Q: What does DFT (PBEsol) give for rhombohedral AlAsGaSb in R3m?
A: The volume is 25.7 Å³ per atom.

Q: What does DFT-LDA give for hexagonal TaTe2 in P63/mmc?
A: The density of states within about 0.2 eV of the Fermi level is 0.750 states/eV per atom.

Q: What does DFT (PBE) give for CuMo3 in R-3m?
A: The resistivity times mean free path, ρλ (along c) is 16.02 10⁻¹⁶ Ω m².

Q: What does DFT (PBE) give for tetragonal CaO6PbTi2 in P4/mmm?
A: The volume is 12.1 Å³ per atom.

Task: estimate the DFT (PBE) result for tetragonal HfO6RuSr2 in P4/mmm ((100) plane strained biaxially by -0.8%).
Answer: volume 13.2 Å³ per atom

Task: estimate the PET-OMat-S (machine-learned potential) result for rhombohedral BiPbSbSn in R3m (under an applied pressure of 1.5 GPa).
Answer: volume 31.4 Å³ per atom

Task: estimate the SevenNet-0 (machine-learned potential) result for tetragonal LaPb3Rh in I4mm (remark: doubtful: it relaxed to a cell whose proportions differ from the given one's by over 8%; without LO-TO splitting).
Answer: highest zone-center phonon 152 cm⁻¹

Q: What does DFT (PBEsol) give for GeFeH2 in Cmmm?
A: The magnetic moment is 0.00 μB per atom.

Task: estimate the DFT-LDA result for hexagonal Gd2O3 in P-3m1.
Answer: largest spin moment on one atom 6.884 μB

Q: What does DFT (PBE) give for GaN (remark: without LO-TO splitting)?
A: The highest zone-center phonon is 655 cm⁻¹.
Experiment gives it a highest zone-centre phonon of 692 cm⁻¹ (300 K, inelastic x-ray scattering).

Q: What does DFT (PBEsol) give for NbTiMoN3 in Amm2 (-0.8% biaxial strain in the (001) plane)?
A: The volume is 9.8 Å³ per atom.

Task: estimate the GW (G0W0@PBEsol) result for monoclinic AlB3N4 in Pm (uniaxial [100] strain of +1%).
Answer: computed band gap 4.29 eV

Q: What does DFT (r2SCAN) give for Pb4S2SeTe in Pm (remark: doubtful: it includes the strain energy of another functional's geometry)?
A: The formation energy is -0.59 eV per atom.

Task: estimate the DFT (PBE) result for trigonal C2Hf3Mo3N4 in P-3m1 (under an applied pressure of 10 GPa).
Answer: density of states within about 0.4 eV of the Fermi level 0.429 states/eV per atom

Q: What does PET-OMat-S (machine-learned potential) give for a two-dimensional crystal of CaCdCl4 (+1.5% in-plane uniaxial strain perpendicular to the shortest lattice vector)?
A: The energy relative to the unstrained cell is 0.690 meV/atom and the uniaxial stress, positive in tension is 0.317 N/m.

Task: estimate the CHGNet 0.3.0 (machine-learned potential) result for CoNiO2 in P2/m (-3% biaxial strain in the (010) plane).
Answer: volume 9.4 Å³ per atom

Task: estimate the DFT (PBE) result for trigonal HgNPSi in P3m1.
Answer: volume 17.7 Å³ per atom

Task: estimate the SevenNet-l3i5 (machine-learned potential) result for orthorhombic NiPdSn8 in C222.
Answer: lowest optical phonon at the zone centre (negative if imaginary) 34.99 cm⁻¹

Q: What does LAK give for PdPtNi6 in P4/mmm?
A: The density of states within about 0.2 eV of the Fermi level is 1.104 states/eV per atom, the spin polarisation near the Fermi level is -74.23 % and the largest spin moment on one atom is 0.945 μB.

Task: estimate the DFT (PBEsol) result for orthorhombic Si4VW3 in Pmm2.
Answer: formation energy -0.18 eV per atom

Task: estimate the DFT (PBE) result for FeCo2Ni in P4mm.
Answer: lattice constant a 2.504 Å, lattice constant c 7.089 Å, density 8.683 g/cm³ and mean distance to the nearest neighbour 2.475 Å

Task: estimate the PBEsol0 result for trigonal Cd4Mn2S3Se3 in P3m1.
Answer: largest spin moment on one atom 4.516 μB

Q: What does DFT (PBE) give for OZn (uniaxial [11-20] strain of +1%)?
A: The volume is 12.4 Å³ per atom.
When unstrained OZn (P63mc) is measured, the volume is 11.90 Å³/atom (298 K, diffraction).

Q: What does PET-OMat-S (machine-learned potential) give for hexagonal ordered Hf0.5Zr0.5N in P-6m2?
A: The volume is 11.9 Å³ per atom.

Q: What does DFT (PBE) give for Sr2ScRuO6 in R-3?
A: The largest spin moment on one atom is 1.906 μB.
In the lab, Sr2ScRuO6 (P21/c) shows an ordered moment of 1.97 μB (for Ru, 3 K, neutron powder diffraction).

Q: What does DFT (r2SCAN) give for MgFeMo2O8 in C2/m?
A: The magnetic moment is 0.33 μB per atom.

Task: estimate the DFT (PBEsol) result for tetragonal BaPd2Sb2 in P4/mmm.
Answer: volume 24.7 Å³ per atom

Task: estimate the DFT-LDA result for hexagonal BiEu3P in P-6m2.
Answer: density of states within about 0.2 eV of the Fermi level 1.142 states/eV per atom, spin polarisation near the Fermi level 95.54 % and largest spin moment on one atom 6.789 μB

Task: estimate the r²SCAN+D3(BJ) result for Mg2GeO4 in P-3m1 (-1.6% uniaxial strain along [11-20]).
Answer: computed smallest direct gap 4.287 eV
In the lab, Mg2GeO4 (spinel, Fd-3m) shows an optical gap of 5.1 eV (film, spectroscopic ellipsometry).

Q: What does DFT (PBEsol) give for tetragonal HfO2 (+3% biaxial strain in (001), no Poisson relaxation)?
A: The lowest optical phonon at the zone centre (negative if imaginary) is -80.12 cm⁻¹ and the mean electronic relative permittivity is 5.151.
Measurements on unstrained HfO2 (phase not stated) find an electronic permittivity of 4 (from refractive index squared).

Task: estimate the DFT (PBEsol) result for tetragonal AlBi2O6Sc in P4/mmm (under an applied pressure of 10 GPa).
Answer: lattice constant a 5.379 Å, lattice constant c 3.869 Å, density 8.692 g/cm³ and mean distance to the nearest neighbour 2.023 Å

Task: estimate the DFT (PBEsol) result for Mg2Zn3O5 in Cm (+2.4% biaxial strain in the (001) plane, other dimensions held) (remark: doubtful).
Answer: hole mass (harmonic mean over directions) 0.718 m_e